Compound & Symmetry & Case & Theory & Result & observed \\
\hline
As1 Cd1 In1 S1 & R3m, #160 & -0.75% [0001] uniaxial strain & HSE06 hybrid DFT & unit-cell parameter a 4.261 angstrom; cell parameter along the c axis 20.59 angstrom; crystal density 5.141 g/cc; average nearest-neighbor distance 2.567 angstrom; shortest As–neighbor distance in the first coordination shell 2.601 angstrom; maximum first-shell As–neighbour separation r$_{max}$ 2.623 angstrom & - \\
As2 Mo1 & C2/m, #12 & (001) in-plane biaxial strain of -0.8% & r2SCAN meta-GGA & unit-cell parameter a 8.997 angstrom; unit-cell parameter b 3.299 angstrom; cell parameter along the c axis 7.759 angstrom; crystal density 8.113 g/cc; average nearest-neighbor distance 2.530 angstrom; shortest As–neighbor distance in the first coordination shell 2.420 angstrom & As2 Mo1 (C2/m): a = 9.07, b = 3.3, c = 7.73 Å (powder, X-ray diffraction, on the paper's own axes) \\
orpiment (As$_{2}$S$_{3}$) & P2$_{1}$/c, #14 & - & r²SCAN+D3(BJ) & unit-cell parameter a 4.289 angstrom; unit-cell parameter b 9.625 angstrom; cell parameter along the c axis 12.18 angstrom; crystal density 3.460 g/cc; average nearest-neighbor distance 2.266 angstrom; β (conventional cell) 110.1 ° & a = 4.263, b = 9.606, c = 12.184 Å (monoclinic alpha (orpiment), 300 K, P21/c setting, synchrotron powder XRD, on the paper's own axes), density = 3.4 g/cm³ (orpiment) \\
C2 Nb1 W1 & Pmm2, #25 & - & r2SCAN meta-GGA & unit-cell parameter a 2.852 angstrom; unit-cell parameter b 2.977 angstrom; cell parameter along the c axis 5.170 angstrom; crystal density 11.38 g/cc; average nearest-neighbor distance 2.209 angstrom & - \\
Ir2 La1 P2 & I4/mmm, #139 & at 6 GPa & r2SCAN meta-GGA & unit-cell parameter a 3.900 angstrom; cell parameter along the c axis 11.42 angstrom; crystal density 11.20 g/cc; average nearest-neighbor distance 2.512 angstrom; mean Ir-site bond distance (CN = 4) 2.351 angstrom & - \\
Al5PBi2Sb2 & R3m & +0.8% biaxial strain in the (0001) plane & r2SCAN meta-GGA & unit-cell parameter a 4.355 angstrom; cell parameter along the c axis 52.81 angstrom; crystal density 4.752 g/cc; average nearest-neighbor distance 2.610 angstrom; shortest Bi–neighbor distance in the first coordination shell 2.702 angstrom; maximum first-shell Bi–neighbour separation r$_{max}$ 2.742 angstrom & - \\
Mg1 Se5 Te2 Zn6 & R3m, #160 & - & r2SCAN meta-GGA & unit-cell parameter a 4.121 angstrom; cell parameter along the c axis 71.12 angstrom; crystal density 5.080 g/cc; average nearest-neighbor distance 2.498 angstrom & - \\
rhombohedral LiNbO$_{3}$ & R3c, #161 & - & r2SCAN meta-GGA & unit-cell parameter a 5.137 angstrom; cell parameter along the c axis 13.88 angstrom; crystal density 4.642 g/cc; average nearest-neighbor distance 1.913 angstrom; shortest O–neighbor distance in the first coordination shell 1.879 angstrom; maximum first-shell O–neighbour separation r$_{max}$ 2.239 angstrom & a = 5.148 Å (trigonal, single crystal), density = 4.64 g/cm³ (298 K) \\